Calculated properties

rev-vdW-DF2 gives LaFCl2 (R3m) (+1% uniaxial strain along [1-100]) a volume of 24.0 Å³/atom.
BEEF-vdW predicts that Ga2GeN (P63/mmc) (at 6 GPa) has a volume of 13.9 Å³/atom.
Experiment gives unstrained YbPt (Pnma) a volume of 20.63 Å³/atom (diffraction). HSE predicts that YbPt (Pm3̄m) (biaxial ε_∥ = -1.2%, (111) plane) has a volume of 20.9 Å³/atom.
Experiment gives unstrained MgTa2O6 (P42/mnm) a volume of 11.38 Å³/atom (diffraction). HSE gives magnesium tantalate (P4₂/mnm) (uniaxial strain ∥ [110]: -1.5%) a volume of 11.3 Å³/atom.
When NbF5 (C2/m) is measured, the volume is 14.72 Å³/atom (diffraction). HSE06+D3 predicts that NbF5 (P4/n) has a volume of 14.5 Å³/atom.
HISS predicts that Ba₃GeAlSn₂ (Imm2) has a volume of 34.8 Å³/atom.
In the lab, Sn2Ta2O7 (Fd-3m) shows a volume of 13.04 Å³/atom (diffraction). r²SCAN predicts that Sn2Ta2O7 (C2/m) has a volume of 14.0 Å³/atom.
As measured, unstrained BN (P63/mmc) has a volume of 9.04 Å³/atom (diffraction). r2SCAN+rVV10 gives hexagonal boron nitride (biaxial ε_∥ = -1.5%, (0001) plane) a volume of 8.6 Å³/atom.
DFT-LDA predicts that TaWN2 (P-6m2) (-2.4% biaxial strain in the (0001) plane) has a volume of 9.8 Å³/atom.
When unstrained Ba3SnO (Pm-3m) is measured, the volume is 32.34 Å³/atom (diffraction). MACE-MPA-0 (machine-learned potential) predicts that cubic antiperovskite Ba₃SnO (biaxial ε_∥ = +2.4%, (110) plane) has a volume of 34.3 Å³/atom.
r²SCAN predicts that BaAg₂SnSe₃Te (P1) (biaxial ε_∥ = -1%, (001) plane) has a volume of 29.7 Å³/atom.
N12 predicts that NbMn8Co3 (P3m1) has a volume of 11.2 Å³/atom.